HfSnO4 in Cmmm, +1% biaxial strain in the (001) plane by HSE06 hybrid DFT → calculated smallest direct gap 3.757 eV
Ga₂CdO₄ in R3m, rhombohedral, applied [1-100]–[0001] shear of +3% by HSE06@PBE → calculated smallest direct gap 3.096 eV [measured: unstrained Ga2CdO4 (Fd-3m): band gap 3.5 eV (powder, diffuse reflectance)]
corundum-type In2O3 in R-3c, +2% biaxial strain in the (0001) plane by PW91 → calculated smallest direct gap 1.149 eV [measured: unstrained In2O3 (Ia-3): band gap 2.7 eV]
L12 FePt₃ in Pm-3m, cubic by DFT (PBE) (remark: not the ground state) → net moment 1.09 μB per atom [measured: Fe0.25Pt0.75 (alloy, Fm-3m): saturation moment per atom 0.94 μB (4.2 K, magnetization)]
PbCaTi2O6 in P4/mmm by DFT-LDA → calculated band gap 1.88 eV
Ga3AlSbPAs2 in Pm, -0.75% biaxial strain in the (001) plane by DFT (PBEsol) → volume 23.2 Å³ per atom
wurtzite MgTe by GW (G0W0@PBEsol) → calculated band gap 3.48 eV [measured: band gap 3.49 eV (β, wurtzite, direct)]
HfAg₄Se₂S₂ in P-42₁m, tetragonal by DFT (PBEsol) (remark: doubtful) → hole mass (harmonic mean over directions) 1.634 m_e
Cr₂MoSi₆ in C222, orthorhombic, under biaxial strain of -2.4% in the (001) plane, other dimensions fixed by DFT (PBEsol) → calculated smallest direct gap 0.530 eV
Ta2O5 in I4/mmm by r2SCAN meta-GGA → calculated smallest direct gap 2.113 eV [measured: Ta2O5 (Amm2): band gap 4.0 eV (powder, diffuse reflectance)]
Ga₂Ti₂CeSb in P4mm, tetragonal by DFT (PBEsol) → density of states within about 0.2 eV of the Fermi level 1.864 states/eV per atom, spin polarisation near the Fermi level 47.28 %, largest spin moment on one atom 0.691 μB
AlSc₂N₃ in Immm, orthorhombic, +0.5% biaxial strain parallel to (001) by r2SCAN meta-GGA → lattice constant a 3.082 Å, lattice constant b 4.459 Å, lattice constant c 9.172 Å, density 4.187 g/cm³, mean distance to the nearest neighbour 2.133 Å, shortest distance from Sc to its first shell of neighbours 2.168 Å
Ti2CO2 in I-4m2, +1% uniaxial strain along [100] by r2SCAN meta-GGA → calculated smallest direct gap 1.245 eV
Ta₂ZrNbSi₈ in Amm2, orthorhombic by DFT (PBEsol) → density of states within about 0.4 eV of the Fermi level 0.413 states/eV per atom
Ga4PN3 in P-43m by PET-OMat-S (machine-learned potential) (remark: without LO-TO splitting) → top optical phonon 540 cm⁻¹
WC in R3m, rhombohedral, -2.4% biaxial strain parallel to (0001) by DFT-LDA → volume 9.8 Å³ per atom [measured: unstrained WC (P-6m2): volume 10.32 Å³/atom (diffraction)]
SnNF in F-43m, cubic by vdW-DF-C09 → bulk modulus 140 GPa
Mo₂S₃Se, two-dimensional crystal, +2% in-plane biaxial strain by SCAN → hole mass (harmonic mean over directions) 1.964 m_e, energy relative to the unstrained cell 12.11 meV/atom, mean in-plane stress, positive in tension 3.091 N/m
X1-Lu₂SiO₅ by DFT (PBE) → lattice constant a 9.124 Å, lattice constant b 6.597 Å, lattice constant c 6.692 Å, density 7.671 g/cm³, mean distance to the nearest neighbour 1.848 Å, β of the conventional cell 100.1 ° [measured: a = 8.987, b = 6.706, c = 6.595 Å (X-ray diffraction, on the paper's own axes); Lu2SiO5 (C2/c): density 7.4 g/cm³ (298 K, Ce-activated)]
TaNbC2 in P-6m2, at 5 GPa by PET-OMAD-S (machine-learned potential) (remark: without LO-TO splitting) → top optical phonon 672 cm⁻¹
W₄S₃Se₂Te₃ in Pm, monoclinic, under biaxial strain of +3% in the (001) plane, other dimensions fixed by r²SCAN+rVV10 → mean in-plane stress, positive in tension 5.933 GPa
Ta₂W in P-3m1, trigonal by DFT (PBEsol) → density 17.34 g/cm³, mean distance to the nearest neighbour 2.763 Å, lattice constant a 3.047 Å, lattice constant c 13.00 Å, mean distance from the Ta site to its 12 nearest neighbours 2.930 Å
Co4NiSi10 in I4/m by DFT (PBEsol) → lattice constant a 8.403 Å, lattice constant c 5.324 Å, density 5.082 g/cm³, mean distance to the nearest neighbour 2.296 Å
V₃NbO₈ in Immm, orthorhombic by DFT (PBEsol) → lattice constant a 5.774 Å, lattice constant b 6.495 Å, lattice constant c 6.522 Å, density 5.075 g/cm³, mean distance to the nearest neighbour 1.934 Å
Ca₄PSbO in I4mm, tetragonal, -0.8% biaxial strain parallel to (001) by DFT (PBE) → hole mass (harmonic mean over directions) 0.343 m_e, energy relative to the unstrained cell 1.306 meV/atom, mean in-plane stress, positive in tension -1.009 GPa
NbTaO₅ in P2₁/m, monoclinic, +1.5% biaxial strain parallel to (001) by PET-OMAD-S (machine-learned potential) → volume 14.0 Å³ per atom
Ta₂ScLuO₈ in P2, monoclinic by DFT (PBEsol) → volume 12.0 Å³ per atom
Ga₁₆Fe₇Ti₆ in I4/mmm, tetragonal by DFT (PBE) → energy of formation -0.26 eV per atom
Fe₆NbGe₆ in P6/mmm, hexagonal by DFT (PBE) → largest spin moment on one atom 2.070 μB [measured: ordered moment 2.05 μB (for Fe, 2 K, powder neutron diffraction)]
In₄Ag₂LiNaS₈ in C2, monoclinic, +4.5% biaxial strain parallel to (001) by r2SCAN meta-GGA → calculated band gap 1.43 eV
Au₃NaS₂ in Fd-3m, cubic by DFT-LDA → lowest optical phonon at the zone centre (negative if imaginary) -37.38 cm⁻¹
Mg₃P₂ in P-3m1, trigonal, -0.5% biaxial strain parallel to (0001) by GW (G0W0@LDA) → calculated band gap 1.96 eV [measured: unstrained Mg3P2 (Ia-3): band gap 1.6 eV (approximate value)]